crystal & space group & system & method & remark & result & measured \\
\hline
delafossite CuInO$_2$ & - & +1.5% [11$\bar{2}$0] uniaxial strain, lateral dimensions fixed & r²SCAN & - & lowest optical phonon at the zone centre (negative if imaginary) 127.1 cm⁻¹ & - \\
MgSbTe2Br & C2/m & - & GGA-PBEsol & - & lowest optical phonon at the zone centre (negative if imaginary) 35.71 cm⁻¹; mean electronic relative permittivity 10.59; long-wavelength refractive index (mean over directions) 3.255 & - \\
rhombohedral Cd$_3$GeI$_8$ & R$\bar{3}$m & - & rVV10 & - & lowest optical phonon at the zone centre (negative if imaginary) 33.56 cm⁻¹ & - \\
trigonal Sc$_3$C$_2$ & P$\bar{3}$m1 & 5 GPa & HSE & - & lowest optical phonon at the zone centre (negative if imaginary) 142.0 cm⁻¹ & - \\
hexagonal HgZnSe$_2$ & P6$_3$mc & - & r²SCAN & - & lowest optical phonon at the zone centre (negative if imaginary) 21.47 cm⁻¹; mean lattice thermal conductivity at 300 K 1.482 W/(m K); lattice thermal conductivity across the c axis at 300 K 1.721 W/(m K); mean lattice thermal conductivity at 300 K with a single isotope of each element 1.498 W/(m K) & - \\
monoclinic TeO$_2$ & C2 & under biaxial strain of -1.5% in the (100) plane & r²SCAN & - & lowest optical phonon at the zone centre (negative if imaginary) 108.3 cm⁻¹; mean electronic relative permittivity 4.506; long-wavelength refractive index (mean over directions) 2.123 & unstrained TeO2 (alpha, tetragonal paratellurite, P41212): electronic permittivity = 5.38 (single crystal, along c, 300 K, FT-IR reflectance); unstrained TeO2 (phase not stated): refractive index = 2.26 (at 633 nm, circularly polarised light) \\
rhombohedral NiAuAg$_2$ & R3m & - & GGA-PBEsol & - & lowest optical phonon at the zone centre (negative if imaginary) 53.85 cm⁻¹ & - \\
MnCo2Zn4 & R-3m & on the lattice of MnCo2Al4 & MACE-MPA-0 (machine-learned potential) & doubtful: the cells may differ in a second way, such as a distortion that only some of them made, so their differences needn't come from the stated change & lowest optical phonon at the zone centre (negative if imaginary) 74.09 cm⁻¹ & - \\